Compound & Symmetry & Case & Method & Result & experiment \\
\hline
NH$_4$BF$_4$ & #216 & - & the Bethe-Salpeter equation for an X-ray absorption spectrum (on r²SCAN's bands) & cross-section at the first peak of the B K edge by the Bethe-Salpeter equation 12.769 Mb & - \\
Li$_6$Nd(BO$_3$)$_3$ & #14 & - & r²SCAN, Reuss's bound at 300 K & Reuss bulk modulus at 300 K by r2SCAN 72.4 GPa & - \\
sodium lithium hydride NaLi$_3$H$_4$ & #65 & temperature: 600, bands: hse06, doping: 20 & Boltzmann transport at a constant relaxation time (r²SCAN's bands fitted to HSE06's, with spin-orbit coupling) & Seebeck coefficient with 10²⁰ electrons per cm³ at 600 K from the bands alone -209 μV/K; conductivity mass with 10²⁰ electrons per cm³ at 600 K 0.50 mₑ; complexity factor with 10²⁰ electrons per cm³ at 600 K 3.3; peak power factor with electrons at 600 K for 10 fs 33.7 μW/(cm K²); peak power factor with electrons at 600 K for 10 fs along the best axis 34.5 μW/(cm K²); ratio of the best axis's peak power factor with electrons at 600 K to the worst axis's at that doping 1.1 & - \\
ScNbO4 & Pnc2 & - & HSE06 & calculated least direct gap 4.92 eV & ScNbO4 (P2/c): optical gap = 4.8 eV (from a fit with excitons, not a Tauc plot, at room temperature, by diffuse reflectance, on a powder) \\
TlIF$_4$ & #12 & - & HSE06 & calculated band gap 4.0 eV & - \\
intermetallic Sr$_2$Pt$_2$Cd & #71 & - & r²SCAN & net magnetic moment 0.0 μB/atom & - \\
TlCuPdSe5 & P21/m & - & an optimally tuned hybrid (PBE-based, with a spin-orbit correction) & calculated excess of the least direct gap over the band gap, by the optimally tuned hybrid 0.14 eV & - \\
InHCl2 & Immm & - & r²SCAN & formation energy -0.9 eV/atom & - \\
mercury molybdenum oxide Hg$_2$MoO$_4$ & #63 & - & r²SCAN & net magnetic moment 0.0 μB/atom & - \\
Ba$_3$Hf$_3$GeS$_{10}$ & #2 & - & r²SCAN+rVV10 & lowest optical vibration at Γ 26 cm⁻¹; highest vibration at Γ, with the longitudinal shift 446 cm⁻¹; mean frequency of the polar vibrations 73 cm⁻¹ & - \\
ZrS3 & P21/m & - & r²SCAN+rVV10 & formation energy -1.4 eV/atom & formation enthalpy = -1.606 eV/atom (powder, assessed value from Chemical Thermodynamics of Zirconium) \\
TlNiO3 & P21/c & - & r²SCAN+U & net magnetic moment 0.2 μB/atom & - \\
ScRh4In3 & Im-3m & - & r²SCAN & phonon-limited resistivity at 300 K along the best direction in r2SCAN 16.99 μΩ cm; ratio of the highest to the lowest resistivity by direction in r2SCAN 1; phonon-limited resistivity at 77 K by Ziman's formula in r2SCAN 2.90 μΩ cm; rise of the phonon-limited resistivity with temperature at 300 K in r2SCAN 0.36 % per K; Drude lifetime of the electrons at 300 K 26.0 fs; plasma energy in r2SCAN 3.32 eV & - \\
ZnZrO3 & R3c & - & r²SCAN & electronic permittivity 4.58; lowest optical vibration at Γ 90 cm⁻¹; highest vibration at Γ, with the longitudinal shift 737 cm⁻¹ & - \\
K$_3$HTe & #221 & - & r²SCAN & density-of-states mass of the electrons 1.03 mₑ; electron mass in the lightest direction 0.49 mₑ; electron mass in the heaviest direction 0.49 mₑ; electrons' distance to the next band at their edge 0.00 eV; density-of-states mass of the holes 5.04 mₑ; hole mass in the lightest direction 1.51 mₑ & - \\
titanium tin fluoride TiSnF$_6$ & #148 & - & r²SCAN+rVV10 & volume 15 Å³/atom & - \\